First-principles data

LaAlSe₂ in Pmn2₁, no. 31 / HISS / electron effective mass 0.68 electron masses
Ga₂AlN₃ in Imm2, no. 44, +2% biaxial strain in the (001) plane, other dimensions held / r²SCAN+D4 / calculated smallest direct gap 2.677 eV; vs expt.: Ga2AlN3 (alloy, P63mc): band gap = 4.09 eV (film, photoluminescence peak)
gold in Fm-3m, no. 225 / HSE06 / calculated band gap 0.0 eV; vs expt.: band gap = 0 eV (a metal, no gap)
Co2SbAsS2 in P21 / HSE06 / calculated band gap 1.5 eV
Zr₂WV₃ in R-3m, no. 166, on the lattice of Zr2WMo3 / LDA / density of states within about 0.2 eV of the Fermi level 1.947 states/eV per atom
Hf₄SnS₆Se₄ in P3m1, no. 156 / rVV10 / hole mass (harmonic mean over directions) 0.330 m_e
RhSn in P6₃/mmc, no. 194 / SCAN / volume 19 Å³ per atom; vs expt.: RhSn (P213): volume = 16.90 Å³/atom (diffraction)
rhombohedral elemental antimony in R-3m, no. 166 / r2SCAN (remark: without LO-TO splitting) / highest zone-center phonon 158 cm⁻¹; vs expt.: highest zone-centre phonon = 150.8 cm⁻¹ (single crystal, 290 K, femtosecond pump-probe reflectivity)
LuNbS₄ in I4₁/a, no. 88 / PBEsol / formation energy -1.2 eV per atom
Li₂CdSnTe₄ in I-4, no. 82 / PBEsol (remark: doubtful) / mean electronic relative permittivity 7.739 / long-wavelength refractive index (mean over directions) 2.782
ordered In₀.₅Al₁.₅NP in Cm, no. 8 / PBEsol / volume 16 Å³ per atom
ordered Cd₀.₂Zn₀.₈O in I-4m2, no. 119 / PBEsol (remark: without LO-TO splitting) / highest zone-center phonon 525 cm⁻¹
Gd3ScN in Pm-3m / HSE06 / calculated band gap 0.0 eV
NaSbTi2O6 in C2/m / r2SCAN / electron effective mass 1.39 electron masses
AuZn₂Ge in P6₃/mmc, no. 194 / LDA / density of states within about 0.2 eV of the Fermi level 0.370 states/eV per atom
Cu3Ir4Sn2 in P-3m1 / PBEsol / density of states within about 0.2 eV of the Fermi level 0.584 states/eV per atom / shear modulus (Hill average) 39.17 GPa / Young's modulus (Hill average) 111.0 GPa / elastic constant C11 348.3 GPa / elastic constant C12 180.8 GPa / elastic constant C13 160.6 GPa
Ca₂Pd₃Ga in R-3m, no. 166 / LDA / density of states within about 0.2 eV of the Fermi level 0.390 states/eV per atom
Zr₂Se in P6₃/mmc, no. 194 / r2SCAN / volume 22 Å³ per atom; vs expt.: Zr2Se (Pnnm): volume = 19.91 Å³/atom (diffraction)
Tl₃In₂I₅ in C2/m, no. 12 / r2SCAN (remark: doubtful) / hole mass (harmonic mean over directions) 0.405 m_e
cesium bisulfide in P2₁/m, no. 11, on the lattice of RbHS / PBEsol / lowest optical phonon at the zone centre (negative if imaginary) -132.1 cm⁻¹ / mean electronic relative permittivity 3.315 / long-wavelength refractive index (mean over directions) 1.821
Sr2PbO4 in I4/mmm / PBEsol+D3(BJ) / calculated smallest direct gap 1.964 eV; vs expt.: Sr2PbO4 (Pbam): optical gap = 1.75 eV (roughly, at room temperature, by diffuse reflectance, on a powder)
Hf2Ti2CN3 in Cmmm / PBEsol+DMFT / largest lasting moment of a d shell in the paramagnet 0.124 μB / largest instantaneous moment of a d shell 1.447 μB / mass enhancement of the quasiparticles 1.158
Cu₂NiSiO₄ in P2/m, no. 10, -1.6% uniaxial strain along [001] / AM05+U / magnetic moment 0.2 μB per atom
TiNiAl₂ in P4/mmm, no. 123 / r2SCAN / bulk modulus 141 GPa
ordered Mg₀.₅Zn₀.₅Se in R-3m, no. 166, -1.2% biaxial strain in the (10-10) plane / mBJ / calculated band gap 1.4 eV
Ti₃Ir₂NiZn₃ in P-62m, no. 189 / WC (remark: doubtful: the average over energy may be far from the value at the Fermi level itself, and can even change the other way) / density of states within about 0.2 eV of the Fermi level 0.764 states/eV per atom
NbMoN in P4/nmm, +2% biaxial strain in the (001) plane, other dimensions held / r2SCAN / density of states within about 0.2 eV of the Fermi level 0.330 states/eV per atom / energy relative to the unstrained cell 22.40 meV/atom / mean in-plane stress, positive in tension 13.78 GPa
ordered Mg₀.₅Cd₀.₂₅Zn₀.₂₅O in R-3m, no. 166 / PBEsol / bulk modulus 161 GPa
Sr2NiP in Amm2, on the lattice of Ca2NiP / r2SCAN / density of states within about 0.2 eV of the Fermi level 0.575 states/eV per atom / mean Fermi velocity 2.826 10⁵ m/s / Drude plasma energy (mean over directions) 2.627 eV / resistivity times mean free path, ρλ (mean over directions) 23.23 10⁻¹⁶ Ω m²
RbSnP in R3m, no. 160 / r2SCAN / density 4.132 g/cm³ / mean distance to the nearest neighbour 2.878 Å / lattice constant a 4.038 Å / lattice constant c 20.07 Å / mean distance from the Rb site to its 3 nearest neighbours 3.345 Å
Mg₃SeO₂ in Cmc2₁, no. 36 / r2SCAN / mean lattice thermal conductivity at 300 K 8.601 W/(m K) / mean lattice thermal conductivity at 300 K with a single isotope of each element 8.853 W/(m K)
Heusler ZrNi2In in Fm-3m / RPA@r²SCAN / formation energy -0.5 eV per atom